DFT results

Task: estimate the GGA-PBE result for the (110) facet of rocksalt titanium nitride (8.9 Å film).
Answer: work function Φ 3.06 eV
In experiments on TiN (Fm-3m), the work function is 4.7 eV.

Task: estimate the mBJ result for Mg4TeSSe2 in P2/m, #10.
Answer: directional harmonic mean hole mass ⟨1/m_h*⟩⁻¹ 0.408 m0

Q: What does DFT-LDA give for a free-standing 2D crystal of β-gallium(II) sulfide (1 layer)?
A: The calculated band gap is 2.39 eV.
In the lab, GaS (hexagonal layered, P63/mmc) shows an optical gap of 3.02 eV (few layers, film, 2 layers, UV-visible absorption spectroscopy).

Task: estimate the PET-OMat-S (machine-learned potential) result for the (100) facet of TiGeSi in Fdd2, #43 (4.9 Å film).
Answer: surface formation energy 1.14 J/m2

Q: What does GGA-PBE give for the (100) facet of NiPtGe2 in Pmn21, #31 (3.6 Å film)?
A: The DOS within ~0.2 eV of E_F is 0.430 states/eV per atom.

Task: estimate the DFT-LDA result for Zn3Hg3Se3Te2S in P31m, #157 (remark: doubtful: it includes the strain energy of another functional's geometry).
Answer: HgZnSeTe–HgZnSeS mixing energy (P3m1 endmembers as reference) -7.805 meV/atom

Q: What does GGA-PBEsol give for Pb substituting for Ga in In2GaP2Sb in P3m1 (1 in 4) (remark: doubtful)?
A: The net magnetic moment of the simulation cell (spin only) is 0.404 μ_B and the largest local magnetic moment (spin contribution) is 0.046 μ_B.

Q: What does GGA-PBEsol give for vanadium replacing W in a sheet of tungsten disulfide (25% V)?
A: The thickness between the outermost atoms is 3.122 Å, the ⟨d_NN⟩ (dopant site, 6-fold coordination) is 2.346 Å and the relative change in area per atom is 0.405 %.

Task: estimate the DFT-LDA result for Zr2N in P42/mnm, #136.
Answer: DOS within ~0.4 eV of E_F 0.522 states/eV per atom

Q: What does PET-OMat-S (machine-learned potential) give for TaTlS3 in Pnma, #62?
A: The atomic volume is 24.6 Å³ per atom.
Experiment gives TaTlS3 (Pnma) a volume of 22.97 Å³/atom (diffraction).

Q: What does rVV10 give for the Au_Cu defect in Al3Cu2 in P-3m1, #164 (1 in 12)?
A: The DOS within ~0.4 eV of E_F is 0.276 states/eV per atom.

Q: What does GGA-PBEsol give for the (10-10) facet of δ-SnAu in P63/mmc, #194 (15.0 Å film)?
A: The mean distance to the closest neighbouring atom is 2.791 Å, the slab thickness between the outermost nuclei is 13.41 Å and the min. internuclear distance is 2.750 Å.

Q: What does PET-OMAD-S+D3(BJ) (machine-learned potential) give for the (010) surface of Ba2Sn in Pnma (11.4 Å film)?
A: The surface formation energy is 0.66 J/m2.

Q: What does MACE-MPA-0+D3(BJ) (machine-learned potential) give for SnGe2S5O in P1, #1?
A: The bulk elastic modulus is 30 GPa.

Q: What does GGA-PBEsol give for the neutral S_i defect in ZnCdS2 in P3m1, #156 (32-atom cell)?
A: The calculated max. energy gap near E_F is 0.988 eV and the calculated ε(lowest unoccupied) − ε(highest occupied) is 0.988 eV.

Task: estimate the GGA-PBE result for PdTiSi2 in P21/m, #11.
Answer: E_f -0.49 eV/atom